Calculated properties

With r2SCAN+U, we obtain for NiAsO3 (P-31m) a mass per unit volume of 4.80 g/cm^3 and an energy above the lowest-energy combination of other phases of 89 meV/atom.

Calculations on HgSc3N (Pm-3m) with r2SCAN meta-GGA yield a bulk modulus B_0 of 121 GPa.

With r2SCAN meta-GGA, we obtain for SnRu3C (Pm-3m) a formation enthalpy of 0.1 eV per atom.

With r2SCAN meta-GGA, we obtain for Al5Co6Fe (P-3m1) (remark: the magnetic order is undecided) a maximum atomic magnetic moment μ_max of 3.00 μB, a saturation magnetization of 0.00 T, a magnitude of the spin polarisation of the Fermi-level density of states of 0.00 % and an energy advantage of parallel spin alignment over the best alternative arrangement of -3 meV per magnetic atom.

With r2SCAN+rVV10, we obtain for GaPrTe2 (101) (P21/m) an E_surf of 0.6 J m-2.

Calculations on Co6Hf2B (Fm-3m) with r2SCAN meta-GGA yield a mass per unit volume of 11.43 g/cm^3, an energy above the lowest-energy combination of other phases of 54 meV/atom, an E_coh of 5.55 eV per atom and a density of states at the Fermi level of 0.31 per eV per atom.

Calculations on Ta3HfC2 (P-3m1) with r2SCAN meta-GGA yield a principal plasma energy ratio ħω_p,mid/ħω_p,max of 0.82, an integrated solar absorptance A_sol of an optically flat surface of 49 %, a visible light transmittance of a film 10 nm thick of 26 %, a −ε′/ε″ (633 nm) of 0.00, a R(633 nm) of 49 % and a polarization contrast in reflectance at 633 nm of 5 points.

With r2SCAN+rVV10, we obtain for Bi2Sr2O2S3 (C2/m) an average volume per atom of 22 Å3/atom.

Calculations on MoIn6O12 (R-3) with r2SCAN+rVV10 yield an average volume per atom of 12 Å3/atom.

Calculations on Mg2AsN3 (Cmc21) with HSE06 hybrid DFT yield a κ_lat (a axis, 300 K, HSE06 BTE) of 40.41 W/(m K), a κ_ph,b (300 K, HSE06 BTE) of 42.15 W/(m K), a κ_L along c at room temperature (HSE06, phonon BTE) of 50.95 W/(m K), a MFP below which phonons contribute 50% of κ_lat at room temperature (HSE06, BTE) of 144.2 nm, a mean phonon thermal conductivity κ_ph at room temperature for isotopically pure material (Boltzmann transport, HSE06) of 45.78 W/(m K) and a fractional four-phonon scattering rate Γ_4/Γ_tot of heat-carrying phonons at room temperature from the HSE06 Boltzmann transport equation (BTE) of 2.4 %.

With r2SCAN+rVV10, we obtain for the (11-20) surface of Fe5Sn (P-3m1) an E_surf of 2.1 J m-2.

Calculations on tetragonal CoBa2Si2O7 with r2SCAN+U yield a shear modulus G of 40 GPa and an E of 106 GPa.

With strained cells' stresses (r2SCAN), we obtain for chalcopyrite GaAgSe2 (temperature: 600, bands: hse06, carriers: holes, doping: 19) a longitudinal elastic modulus (AMSET input) of 81 GPa.

Calculations on trirutile ZnSb2O6 (temperature: 300) with r2SCAN meta-GGA yield a lattice thermal conductivity κ_L in the c direction at room temperature from the phonon BTE with the r2SCAN functional of 20.14 W/(m K).

Calculations on Fe2NdGe2 (I4/mmm) with r2SCAN meta-GGA (remark: 4f moments left out) yield a total magnetic moment per atom of 1.1 μB/atom. Measurements on Fe2NdGe2 (I4/mmm) find a saturation moment per atom of 0.64 μB (in a saturating field, along c, 2 K, SQUID magnetisation at 55 kOe).

Calculations on MgCu2GeTe4 (I-42m) (temperature: 900, bands: hse06, carriers: holes, doping: 19) with r2SCAN's bands fitted to HSE06's (with spin-orbit coupling) yield a SOC-included HSE06 gap of the input bands of 0.71 eV.

Calculations on HgCu2GeSe2S2 (C2) with HSE06 hybrid DFT yield a theoretical E_g (direct) of 0.76 eV.

With r2SCAN meta-GGA, we obtain for Mg2Si2SbP3 (C2) a shear modulus G of 33 GPa and an E of 84 GPa.

Calculations on LaBa3O4 (C2/m) with r2SCAN meta-GGA yield a pressure coefficient of the highest zone-center phonon frequency of 5.66 cm⁻¹ per GPa, a Gruneisen parameter of the highest-frequency Gamma-point phonon of 1.31, a pressure-induced shift rate of the highest-frequency Raman peak of 5.66 cm⁻¹ per GPa, a lowest Grüneisen coefficient of Brillouin-zone-centre vibrations with frequencies exceeding 50 cm⁻¹ of 1.21, a B (hydrostatic compression) of 83 GPa and an ω_max(Γ) without LO-TO splitting of 362 cm^-1.

With evGW0 from r2SCAN, we obtain for CdP2 (Pna21) a smallest direct gap from eigenvalue self-consistent GW0 of 2.58 eV. In experiments on CdP2 (P43212), the band gap is 2.02 eV (single crystal, 293 K).

Calculations on GaBaGe (P63/mmc) with r2SCAN, intrinsic part, bands filled at 300 K yield a SHC for spin along the spin-current direction (r2SCAN) of 18 ħ/e S/cm and a σ_SH (r2SCAN) of 3 ħ/e S/cm.

With AMSET without the carriers' screening of phonons (r2SCAN's bands fitted to HSE06's, with spin-orbit coupling), we obtain for Be2ZnTe3 (Cc) an n-type Seebeck coefficient S (10¹⁹ cm⁻³, 900 K, AMSET) of -461 uV/K, an intrinsic electron–polar-phonon scattering rate at 900 K of 92.3 per ps, a fraction of electron scattering due to polar phonons in the pure crystal at 900 K of 84 % and a σ (AMSET, n_e = 10¹⁹ cm⁻³, T = 900 K) of 42 S/cm.

With r2SCAN+rVV10, we obtain for PdS2Cl6 (100) (P-1) an E_surf of 0.2 J m-2.

With HSE06 hybrid DFT, we obtain for BaSbTe3 (P212121) a theoretical VBM–CBM gap of 0.9 eV.